[LDA (VWN)] platinum (Pt) in Fm-3m, +0.75% biaxial strain in the (111) plane: calculated band gap = 0.0 eV; vs experiment: unstrained Pt (Fm-3m): band gap 0 eV (a metal, no gap)
[PBEsol] Ba2ZnH6 in P-3m1: volume = 13 Å³/atom
[optB88-vdW+U] Gd3Cu2AgO6 in C2/m: calculated band gap = 2.8 eV
[MACE-MPA-0 (machine-learned potential)] TaNbCo6Al4 in I4/mmm, -2.25% biaxial strain in the (001) plane, other dimensions held: energy relative to the unstrained cell = 17.54 meV/atom, mean in-plane stress, positive in tension = -10.53 GPa
[HSE06] TiCoSi in P4/nmm, at 5 GPa: lowest optical phonon at the zone centre (negative if imaginary) = 183.1 cm⁻¹
[HSE06] SnO2 in C2/m: volume = 14 Å³/atom; vs experiment: SnO2 (P42/mnm): volume 11.92 Å³/atom (diffraction)
[HSE06] TiIrAuCu in Pmmm: calculated band gap = 0.0 eV
[AM05] CdZn4SeTe4 in R3m (remark: doubtful: it includes the strain energy of another functional's geometry): energy of formation = -0.4 eV/atom
[r2SCAN+D3(BJ)] La4Te3SeCl4 in Fmm2: hole mass (harmonic mean over directions) = 0.462 m_e, highest zone-centre vibration of the computed cell = 211.9 cm⁻¹
[r2SCAN] Pb2Mg2S3Se in R-3m: hole mass (harmonic mean over directions) = 0.318 m_e
[r2SCAN] Ti2FeH2 in I4/mmm: volume = 9 Å³/atom
[LDA] rutile GeO2 in P42/mnm, -2.25% biaxial strain in the (110) plane: lowest optical phonon at the zone centre (negative if imaginary) = 118.6 cm⁻¹, mean electronic relative permittivity = 4.112, long-wavelength refractive index (mean over directions) = 2.028; vs experiment: unstrained GeO2 (P42/mnm): electronic permittivity 4.4 (along c); unstrained GeO2 (tetragonal, rutile, P42/mnm): refractive index 2.05